Compound, Symmetry, Case, Functional, Atomic volume [A^3/atom], measured
GaBNSb, Pmc2₁, -, r2SCAN+SOC, 17.2, -
Ag2ZrCl6, R-3, +1% biaxial strain in the (0001) plane, r2SCAN+D3(BJ), 24.6, -
PdSe₂Br₆, P1̄, P = 1 GPa, rVV10, 28.8, -
Ga₂Zr, P6/mmm, -, r2SCAN+SOC, 17.7, Ga2Zr (Cmmm): volume 17.69 Å³/atom (diffraction)
WCaO₄, P2/c, -, PET-OMat-S (machine-learned potential), 13.5, "WCaO4 (I41/a): volume 13.02 Å³/atom (298 K, diffraction)"
CrV₃Ta₂, R3̄m, -, HSE06, 14.5, -
BiSrRb, P4/nmm, -, r2SCAN, 48.1, -
GaAuBi2, R3m, at 3 GPa, PET-MAD-S 1.6 (machine-learned potential), 30.2, -
SBr, Aea2, at 6 GPa, LDA, 20.2, SBr (Aea2) at ambient pressure: volume 30.02 Å³/atom (diffraction)
cubic inverse perovskite Sr₃GeO, -, -, r2SCAN+D3(BJ), 25.4, Sr3GeO (Pnma): volume 25.73 Å³/atom (diffraction)
NbO-type WN, -, "(001) biaxial strain, ε = -2%", PBEsol, 11.0, unstrained WN (P-6m2): volume 10.23 Å³/atom (diffraction)
Pb₅Sn₃Rh₄, P4̄3m, uniaxial [110] strain of -1.2%, HSE06, 22.6, -
Th3P4-type Hf₃N₄, -, uniaxial [110] strain of -3%, PET-MAD-S 1.6 (machine-learned potential), 10.7, unstrained Hf3N4 (I-43d): volume 10.75 Å³/atom (diffraction)
CdSiN₂, I4̄2d, -, PBEsol, 11.8, -
PbTi₈Ge₃, Imm2, P = 5 GPa, HSE06, 15.7, -
AlGa₄PAs₄, R3m, -, MACE-MPA-0 (machine-learned potential), 23.0, -
AgYSe₂, P2/m, -, PET-OMat-S+D3(BJ) (machine-learned potential), 25.3, -
Zr₂HfMg₃N₆, C2/m, -, PBEsol, 11.2, -
Sn₂MgPb₂S₅, R3̄m, -, HISS, 23.9, -
HgCd₂Be₂Te₅, R3m, -, PET-OMat-S+D3(BJ) (machine-learned potential), 29.3, -
GeSi₁₀C, P3m1, "(0001) biaxial strain, ε = -1%", GFN1-xTB (tight binding), 20.0, -
Ga₃PAs₂, I4̄m2, "(001) biaxial strain, ε = +1.2%", r2SCAN, 22.2, -
VMnSi2, F-43m, -, LDA, 11.5, -
ZnMgSr₂N, P4/mmm, -, HSE06, 24.3, -